Computed values

According to DFT-PBE, Ge2CO6 in C222, #21 (at 7.5 GPa) has a calculated band gap of 3.6 eV. According to DFT-PBEsol, AlSc3O6 in Cm, #8 (on the lattice of Ga3AlO6) has a calculated band gap of 4.3 eV. At the DFT (r2SCAN) level, NiRu in R-3m, #166 (+3% biaxial strain in the (0001) plane, other dimensions held) shows a calculated band gap of 0.0 eV. At the PBE0@PBE level, ZrHf2S6 in C2/m, #12 (-1.5% biaxial strain in the (001) plane) shows a calculated band gap of 2.2 eV. According to HSEsol, Al2S3 in R-3c, #167 has a calculated band gap of 3.3 eV. Experimentally, Al2S3 (P61) has a band gap of 4.1 eV. At the hybrid DFT (HSE06) level, InSc2Y3N6 in P3m1, #156 shows a calculated band gap of 1.4 eV. According to HSE06@PBE, InK3F6 in Fm-3m, #225 has a calculated band gap of 7.3 eV. At the DFT-PBEsol level, ordered Hf0.5Ti0.5O2 in C2/m, #12 (+3% biaxial strain in the (001) plane) shows a calculated band gap of 3.2 eV. Experiment gives Hf0.5Ti0.5O2 (orthorhombic, Pbcn) an optical gap of 3.42 eV (film, as deposited, indirect allowed transition, XPS Hf:Ti 0.48:0.52, optical absorption). At the hybrid DFT (HSE06) level, PdSe2 in Pa-3 (at 3 GPa) shows a calculated band gap of 0.0 eV. Experiment gives PdSe2 (layered pentagonal, Pbca) at ambient pressure a band gap of 0.5 eV (optical transmission and reflection). According to DFT-PBEsol, L11 CuNi in R-3m, #166 (-1.6% uniaxial strain along [1-100]) has a calculated band gap of 0.0 eV. At the HSE06@PBE level, Pb8S2Se3Te3 in Pmm2, #25 (-1% uniaxial strain along [001]) shows a calculated band gap of 0.7 eV. At the SCAN level, TaTlO4 in Cmc21, #36 shows a calculated band gap of 0.9 eV. At the PBE0@PBE level, wurtzite LiBr shows a calculated band gap of 6.9 eV. Experimentally, LiBr (rock salt, Fm-3m) has a band gap of 7.6 eV (mostly low-temperature values). At the PW91 level, a freestanding sheet of GaS (+0.8% uniaxial strain along a shortest lattice vector) shows a calculated band gap of 2.1 eV. At the DFT-PBE level, ScIn3O6 in R32, #155 shows a calculated band gap of 2.3 eV. At the DFT-PBEsol level, AlAg2Ni in Pmm2 (at 12 GPa) shows a calculated band gap of 0.0 eV. At the TPSS level, SnSiO4 in Pc (+1% biaxial strain in the (001) plane) shows a calculated band gap of 2.6 eV. At the PBE0@PBE level, ordered Mo0.5W0.5O3 in P4mm, #99 shows a calculated band gap of 2.4 eV. At the PBE+D3(BJ) level, PbCa2O4 in Pbam, #55 shows a calculated band gap of 1.6 eV. In the lab, PbCa2O4 (Pbam) shows a band gap of 2.94 eV (orthorhombic, powder). According to PBE0, Al2ScLaO6 in P-3m1, #164 (+1% biaxial strain in the (10-10) plane, other dimensions held) has a calculated band gap of 5.7 eV. At the DFT (LDA) level, BiPbZn2 in Pm, #6 shows a calculated band gap of 0.0 eV. At the HSEsol level, a freestanding sheet of Bi2Te3 shows a calculated band gap of 1.3 eV. According to DFT (LDA), PbSnO3 in Pm-3m (on the lattice of PbTiO3) has a calculated band gap of 2.9 eV. When unstrained PbSnO3 (Fd-3m) is measured, the band gap is 2.8 eV (powder, UV-vis diffuse reflectance). At the DFT-PBEsol level, TaTiCSi in R3m, #160 (at 6 GPa) shows a calculated band gap of 0.0 eV. At the DFT-PBE level, GaNO4 in P3221, #154 (on the lattice of AlNO4) shows a calculated band gap of 3.8 eV. At the GW (G0W0 from PBEsol) level, InSc3O6 in R3, #146 shows a calculated band gap of 5.3 eV. At the PBE0@PBE level, Sn2GeSiO8 in C2, #5 (-1.5% biaxial strain in the (001) plane) shows a calculated band gap of 5.1 eV. At the DFT-PBEsol level, edgarbaileyite (Hg6Si2O7) (+1% uniaxial strain along [010], other dimensions held) shows a calculated band gap of 1.5 eV. According to HSE06@PBE, a freestanding sheet of MoO3 (+2.25% biaxial strain in its plane) has a calculated band gap of 3.6 eV. According to DFT-PBE, Al3InPAs3 in Cm, #8 has a calculated band gap of 1.4 eV. According to PBE0, Al2InSc3N6 in C2, #5 (-3% uniaxial strain along [001], other dimensions held) has a calculated band gap of 3.1 eV. At the DFT-PBEsol level, double perovskite MoFeBa2O6 in Fm-3m, #225 (at 6 GPa) shows a calculated band gap of 0.0 eV.